With PET-OMat-S (machine-learned potential), we obtain for CoPd3GeSi3 (space group Pm) a shear modulus (Hill average) of 56.98 GPa, a Young's modulus (Hill average) of 151.3 GPa, a Poisson's ratio (Hill average) of 0.328, a longitudinal speed of sound in a polycrystal of 5.402 km/s, a transverse speed of sound in a polycrystal of 2.736 km/s and an elastic Debye temperature of 373.6 K. Calculations on monoclinic Na6TiCrO7 (space group Pc) with PBE+U yield a magnetic moment of 0.13 μB per atom. Calculations on orthorhombic BaCaTi2O6 (space group Amm2) with GGA-PBEsol yield a volume of 12.1 Å³ per atom. Calculations on SnGeP2 (space group R3m) with PBE+D3(BJ) yield a formation energy of 0.08 eV per atom. With DFT-LDA, we obtain for triclinic InGa3AlN5 (space group P1) (P1 configuration, 60% heteroatomic pairs) (remark: doubtful: it includes the strain energy of another functional's geometry) an energy relative to the Cm order of 11.80 meV/atom. Calculations on trigonal GaBAl2N4 (space group P3m1) with PBE0@PBE yield a computed band gap of 5.35 eV. With GGA-PBE, we obtain for fluorite titania (space group Fm-3m) a computed smallest direct gap of 1.794 eV. In the lab, TiO2 (anatase, I41/amd) shows a smallest direct gap of 3.5 eV. With GGA-PBEsol, we obtain for hexagonal KSr2AsI2 (space group P-6m2) a hole mass (harmonic mean over directions) of 1.067 m_e, a shear modulus (Hill average) of 13.31 GPa, a Young's modulus (Hill average) of 33.63 GPa, an elastic constant C11 of 41.15 GPa and an elastic constant C12 of 18.72 GPa. Calculations on cubic yttrium monophosphide (space group Fm-3m) with GGA-PBEsol yield a volume of 22.0 Å³ per atom. Experimentally, it has a volume of 22.57 Å³/atom (diffraction). With rev-vdW-DF2, we obtain for tetragonal Hf2CTe2 (space group I4/mmm) a computed band gap of 0.00 eV. With GGA-PBE, we obtain for monoclinic Zr5Te2Se2 (space group C2/m) (+1% isotropic strain within the (100) plane) a volume of 24.0 Å³ per atom. Calculations on trigonal In7AlP3Sb5 (space group P3m1) (+1.6% isotropic strain within the (0001) plane) with GGA-PBEsol yield a strain normal to the (0001) plane of -0.888 %.